First-principles data

Experimentally, PtGe (Pnma) has a = 5.719, b = 3.697, c = 6.084 Å (diffraction, on the paper's own axes). SCAN predicts that MnP-type platinum monogermanide has a unit-cell edge length a of 5.719 Å, a unit-cell edge length b of 3.693 Å and a unit-cell parameter c of 6.076 Å.